Simulation summary

formula; space group; method; result; experiment
In₄SnSe₈; R3m, no. 160; HSE; theoretical energy band gap 0.46 eV; -
CdBe₂Se₃; Fdd2, no. 43; r2SCAN+rVV10; "elastic shear modulus 35 GPa; Young's modulus 90 GPa"; -
Y2O2(CN2); P63/mmc; diffusion Monte Carlo on cohesion (with LDA's fixed nodes); DMC atomization energy per atom 6.88 eV/atom; -
Sr₂Rh₅B₄; Fmmm, no. 69; r²SCAN; cell volume per atom 14.3 Å^3/atom; volume = 14.64 Å³/atom (diffraction)